Calculated properties

* ScSbTe₃ in R3m: HSE06 hybrid DFT computed smallest direct band-gap energy E_g,dir 1.01 eV
* monoclinic zinc tungstate: derived from G0W0 from HSE06 one-shot GW bandgap correction ΔE_g on top of HSE06 0.45 eV
* MgLiRbS₂ in I4̄m2: r2SCAN meta-GGA shear modulus 17 GPa, Young's modulus 42 GPa
* Ru₃CoEr₂Ge₄ in P4̄m2: r2SCAN meta-GGA density 9.70 g/cm^3, energy above the convex hull of competing phases 17 meV per atom, D(E_F) 0.48 per eV per atom
* GeSi₂O₆ in C2: r2SCAN meta-GGA bulk modulus B 42 GPa
* (1 0 5) Co₅SiB₂ surface in I4/mcm: r2SCAN meta-GGA E_surf 2.55 J/m²
* Pb₈Te in R3̄m: r2SCAN meta-GGA bulk modulus B 40 GPa
* Al₂C₃N₆ in R3̄c: r2SCAN meta-GGA magnetization M 0.00 μB per atom
* BaSc2F8 in C2: diffusion Monte Carlo on cohesion (with LDA's fixed nodes) DMC atomization energy per atom 5.80 eV per atom
* BaAl2Sb2O7 in R32: r2SCAN meta-GGA bulk modulus B 61 GPa
* Ba₂Rb₂O₃ in R3̄m: HSE06 hybrid DFT computed smallest direct band-gap energy E_g,dir 2.03 eV
* Sr4CoSbO8 in Cmmm, no spin: r2SCAN meta-GGA density 5.80 g/cm^3, cohesive energy of the solid 5.13 eV per atom
* Ga₃Hf in I4/mmm: r2SCAN meta-GGA E_form -0.41 eV per atom
* CuC₄H₄O₄·H₂O in Pmn2₁: r2SCAN+rVV10 average volume per atom 8.7 Å³ per atom
* Tc2FeAl3 in Pmmm: r2SCAN meta-GGA computed energy gap 0.00 eV
* AgZn2InTe4 in I-4: r2SCAN+rVV10 average volume per atom 30.6 Å³ per atom
* GaIr₄Mn₂Ge in R3̄m: r2SCAN meta-GGA bulk modulus B 243 GPa
* (101̄2) magnesium phosphide surface in P3̄m1: r2SCAN meta-GGA E_surf 0.70 J/m²
* GaCo₅Mn₆ in Cmmm: PBEsol+DMFT at 600 K with a fixed double counting proportion of states on the magnetic ions at the poorer edge of the DMFT band gap, defined as 0 if the gap is absent or set by a broad band 0.00 %, DMFT average long-lived local moment per Mn atom 3.30 Bohr magnetons
* MoZrN in P4/nmm: r2SCAN meta-GGA shear modulus 145 GPa, Young's modulus 367 GPa
* CaSi₇P₁₀ in P1: r2SCAN meta-GGA magnetization M 0.00 μB per atom
* Ni₉Na₅O₁₆ in P2/m: r2SCAN+U shear modulus 76 GPa, Young's modulus 193 GPa
* In₃Rh₂La₃ in P6̄2m: r2SCAN meta-GGA shear modulus 23 GPa, Young's modulus 63 GPa
* BeSiAsP in Cc: r2SCAN meta-GGA shear modulus 70 GPa, Young's modulus 167 GPa
* GaAlN2 in P3m1: HSE06 hybrid DFT computed energy gap 4.21 eV
* 4H-barium ruthenate: r2SCAN meta-GGA highest magnetic moment on any atom 0.94 Bohr magnetons, volume magnetization μ_0M 0.00 T, unsigned degree of spin polarisation at E_F 0.00 %, FM stabilisation energy against the most favourable competing order -9 meV per magnetic atom; vs experiment: BaRuO3 (3C cubic perovskite, Pm-3m): saturation moment per atom = 0.16 μB
* tribarium silicate in I4/mcm: r2SCAN, harmonic r2SCAN wavenumber of the lowest Γ-point optical phonon (negative when imaginary) 43 1/cm, maximum Γ-point phonon frequency ω_max (r²SCAN, no non-analytic term correction) 899 1/cm, lowest cell-doubling phonon frequency (r2SCAN, negative if imaginary) 38 1/cm, r2SCAN imaginary soft-mode frequency (most negative value, 0 if none) 0 1/cm, ω_max (r2SCAN) 955 1/cm, average phonon frequency ⟨ω⟩ calculated with r2SCAN 307 1/cm
* LiZnP in F-43m: LAK density 3.58 g/cm^3, energy above the convex hull of competing phases -122 meV per atom
* Os₂Nd₂Ce in Immm: r2SCAN meta-GGA average volume per atom 24.1 Å³ per atom
* BaSbO₃ in Fm3̄m: G0W0 from r2SCAN smallest vertical quasi-particle gap at the G₀W₀ level with an r²SCAN reference 3.01 eV, offset of the smallest direct gap above the band gap in G0W0 starting from r2SCAN 1.31 eV; vs experiment: smallest direct gap = 2.54 eV (breathing-distorted cubic perovskite, powder, 300 K, diffuse reflectance spectroscopy)
* (2 3 1) IrNi₄ surface in I4/m: r2SCAN meta-GGA E_surf 2.37 J/m²
* Nd₆SbO₁₂ in R3̄: r2SCAN meta-GGA average volume per atom 15.3 Å³ per atom